SevenNet-0 (machine-learned potential) predicts that Mn5Si (space group R32) (remark: without LO-TO splitting) has a top zone-centre optical mode of 267 1/cm.

LDA+SOC gives TaNb3 (space group P4/nmm) a density of electronic states g(E) within roughly 0.2 eV on either side of the Fermi level of 1.515 states/eV per atom.

rVV10 predicts that NSe2O (space group P-1) has an electron effective mass of 1.33 m_0.

PET-OMAD-S (machine-learned potential) gives Zr4AlC2As (space group P-6m2) a formation enthalpy of -0.90 eV atom⁻¹.

PET-OMat-S (machine-learned potential) predicts that zinc-blende mercury(II) selenide ((111) in-plane biaxial strain of -1%) has an E_strain of 1.530 meV per atom and an average in-plane normal stress (+ tensile, − compressive) of -0.797 GPa.

r2SCAN gives ullmannite-type IrBiTe a formation enthalpy of -0.28 eV atom⁻¹.

GFN1-xTB (tight binding) gives In4NAs3 (space group P3m1) (at a pressure of 1.5 GPa) a mean atomic volume of 24.1 Å^3/atom.

LDA predicts that CsKRb2Te2 (space group P-3m1) has a calculated direct gap Eg,dir of 1.392 eV.

GFN1-xTB (tight binding) predicts that B2NP (space group P-4m2) ((110) in-plane biaxial strain of +3%, no out-of-plane cell relaxation) has a calculated VBM–CBM gap of 2.33 eV.

PET-MAD-S 1.6 (machine-learned potential) predicts that HfPt2Zn (space group P4/mmm) has a lowest optical-branch frequency at the BZ center (negative for an imaginary mode) of 48.90 1/cm.

HSE06 predicts that Sc2PSb (space group P4/mmm) has a calculated VBM–CBM gap of 0.00 eV.

r2SCAN gives Rb2TeS2 (space group Cmc2_1) a mean atomic volume of 33.0 Å^3/atom.

PBEsol gives CdSiTeO6 (space group P312) a lowest optical-branch frequency at the BZ center (negative for an imaginary mode) of 130.0 1/cm, an average electronic part of the relative permittivity of 4.018, an isotropically averaged refractive index n(λ → ∞) of 2.004 and a birefringence (ne − no) of -0.154.

PBEsol gives Sc4ZrTiIn6 (space group I4/mmm) a near-EF spin polarization of 15.53 % and a largest atomic spin magnetic moment of 0.360 Bohr magnetons.

r2SCAN gives Sc2HfN (space group Immm) a mean atomic volume of 18.1 Å^3/atom.

PBEsol predicts that BaIrSnO6 (space group P312) (remark: not the ground state) has a K0 of 88 GPa.

HSE12 gives SbInSe2Te (space group Cm) a calculated direct gap Eg,dir of 0.484 eV.

optB88-vdW gives ordered Sn0.4Si0.6 (space group R3m) a density of electronic states g(E) within roughly 0.4 eV on either side of the Fermi level of 0.049 states/eV per atom.

LAK predicts that La2Y2Sn2O (space group I4/mmm) has a density of electronic states g(E) within roughly 0.2 eV on either side of the Fermi level of 1.004 states/eV per atom.

r2SCAN+D3(BJ) gives TiMo3S2Se6 (space group P3m1) ((0001) in-plane biaxial strain of -4.5%) a mean atomic volume of 18.7 Å^3/atom.

SCAN+rVV10 predicts that CaGe4O9 (space group C2) has a calculated VBM–CBM gap of 3.78 eV.

r2SCAN predicts that C15 HfV2 has a density of electronic states g(E) within roughly 0.2 eV on either side of the Fermi level of 2.392 states/eV per atom.

PBEsol predicts that Rb2V2Br3Cl3 (space group Pm) (remark: not the ground state; doubtful: two programs disagree under PBEsol) has a largest atomic spin magnetic moment of 2.513 Bohr magnetons and a mixing energy relative to RbVBr3 and RbVCl3 in the P63/mmc structure of 14.40 meV per atom.

r2SCAN predicts that Zr6CB5 (space group P4/mmm) has a mean atomic volume of 14.5 Å^3/atom.

PBEsol gives NaAlSbH (space group P6_3mc) an electron effective mass of 0.27 m_0.

PBEsol gives Hf2OSe (space group R3m) a (ρλ)_ab of 12.38 10⁻¹⁶ Ω m², a Hill-averaged Poisson ratio of 0.328, an isotropic aggregate VP of 4.465 km/s, a transverse elastic wave velocity in the polycrystal of 2.259 km/s and a θD from elastic constants of 305.6 K.

r2SCAN+SOC gives ZrTiAg2Cu2In2 (space group P-4m2) a density of electronic states g(E) within roughly 0.2 eV on either side of the Fermi level of 0.443 states/eV per atom.

PBEsol predicts that NiCu3 (space group Pm-3m) has a density of electronic states g(E) within roughly 0.2 eV on either side of the Fermi level of 0.585 states/eV per atom, a Fermi-surface average of vF of 4.481 10⁵ m/s, a direction-averaged Drude plasma frequency of 6.172 eV and a product of resistivity and electron mean free path, averaged over directions of 7.766 10⁻¹⁶ Ω m².

r2SCAN gives Al2BP2As (space group I-4m2) (-1% uniaxial strain along [100]) (remark: without LO-TO splitting) a top zone-centre optical mode of 642 1/cm.

optB88-vdW gives SiP (space group P-3m1) (+2% biaxial strain in the (0001) plane) a mean atomic volume of 21.5 Å^3/atom. Experiment gives unstrained SiP (Cmc21) a volume of 20.64 Å³/atom (293 K, diffraction).

LDA predicts that BaSrBr2I2 (space group Imma) has a calculated VBM–CBM gap of 3.44 eV.

HSE06 gives Cs2TlCl3 (space group Immm) ((001) in-plane biaxial strain of -1.5%) a lattice parameter a of 4.763 angstrom, a cell length b of 6.785 angstrom, a unit-cell parameter c of 14.76 angstrom, a theoretical density of 4.015 g/cm³, a mean NN distance of 3.345 angstrom and a minimum first-shell distance around Cs of 3.398 angstrom.